First-principles data

Compound  Symmetry  System  experimental value  Theory  Remark  Result
NaN3  C2/m  -  NaN3 (R-3m): refractive index 1.38 (in the basal plane)  HSE  -  onset energy of strong light absorption (abs. coeff. 10/μm) 6.025 eV; reflectivity at 589 nm 7.584 %; refractive index at a wavelength of 589 nm 1.760; optical extinction coefficient at a wavelength of 589 nm 0.000; refractive index at a wavelength of 193 nm 3.406; optical extinction coefficient at a wavelength of 193 nm 0.820
MgHg2Zn2Te5  R3m  ordered R3m structure with 29% unlike-atom pairs  -  GGA-PBEsol  -  average volume per atom 31.7 Å³/atom
Nb4Au  Fmmm  -2.4% uniaxial strain along [001]  -  r²SCAN  -  average volume per atom 17.7 Å³/atom
Sc2FeAl4Sn2  I4/mmm  -  -  r²SCAN  -  density 4.804 g/cm3; average distance from each atom to its closest neighbor 2.667 angstrom; cell parameter a 4.189 angstrom; cell length c 19.35 angstrom; mean distance between the tin site and the 9 closest atoms 2.974 angstrom
SrRhO6I  P312  -  -  GGA-PBEsol  doubtful: two programs disagree under PBEsol  heat of formation -1.18 eV per atom
Ag5Al6  Immm  on the lattice of Ir5Al6  -  HSE  -  density of states within about 0.4 eV of the Fermi energy 0.177 states/eV per atom
YRu2Hg3  P6/mmm  -  -  WC  -  density of states within about 0.2 eV of the Fermi energy 1.089 states/eV per atom; spin polarisation in the vicinity of the Fermi level -1.59 %; maximum atom-resolved spin moment 0.549 μB
PbHfS3  R3c  -0.8% biaxial strain parallel to (0001)  unstrained PbHfS3 (Pnma): volume 23.40 Å³/atom (diffraction)  HSE  -  average volume per atom 23.6 Å³/atom
Ca4AgAu2Bi  R-3m  -  -  r²SCAN  -  heat of formation -0.75 eV per atom
Mo3Co3Al2  R32  -  -  r²SCAN  -  density of states within about 0.2 eV of the Fermi energy 0.850 states/eV per atom
MoRu4Al3  Cmmm  ordered Cmmm structure with 42% unlike-atom pairs  -  SCAN+rVV10  doubtful: it includes the strain energy of another functional's geometry  heat of formation -0.74 eV per atom
Lu2SnO  P4/nmm  -  -  HSE  -  calculated bandgap 0.00 eV